| compound | space group | system | method | remark | result | measured |
|---|---|---|---|---|---|---|
| hafnium tin carbide MAX phase | - | - | AM05 | - | C33 265 GPa; C44 108 GPa; C66 97.3 GPa | - |
| NaClO3 | P213 | - | vdW-DF3-opt2 | - | a 6.534 Å | a = 6.583 Å (cubic) |
| CoFe2O4 | Imma | - | HSE | - | K0 195 GPa | CoFe2O4 (inverse spinel, Fd-3m): bulk modulus = 179.4 GPa (298 K, reciprocal of compressibility) |
| 2-manganese tetraphosphide | - | - | PBE+D3 | - | V/N 14 Å^3/atom | volume = 14.61 Å³/atom (diffraction) |
| bismite (bismuth oxide) | - | on the r2SCAN structure | G0W0 from r2SCAN | - | theoretical smallest direct band-gap energy Eg,dir 3.75 eV | Bi2O3 (β, tetragonal, P-421c): band gap = 2.58 eV |
| B1 cerium monosulfide | - | - | LDA | - | K0 105 GPa | bulk modulus = 82 GPa (static compression) |
| spinel cadmium indate | - | - | rev-vdW-DF2 | - | V/N 14 Å^3/atom | volume = 13.75 Å³/atom (diffraction) |
| RuO2 | Pa-3 | - | r2SCAN+D3 | - | shear modulus of a randomly oriented polycrystal 162 GPa; polycrystalline Young's modulus E 404 GPa; ν_iso 0.250; C11 457 GPa; C12 176 GPa; C13 176 GPa | - |
| LiMgVO4 | Cmcm | - | PBE0 | of the electrons alone, at long wavelengths | n 1.80; n_max − n_min 0.0243 | - |
| (NH4)6Sb4(SO4)3F12 | P3, #143 | - | B3LYP | it relaxed far from the starting structure | V/N 11 Å^3/atom | - |
| perovskite KCuF3 | I4/mcm | - | HSE06+D3 | - | theoretical smallest direct band-gap energy Eg,dir 4.51 eV | - |
| Mn3Al2Si3O12 garnet | - | - | BLYP | - | site-resolved spin magnetic moment of Mn 4.26 Bohr magnetons | - |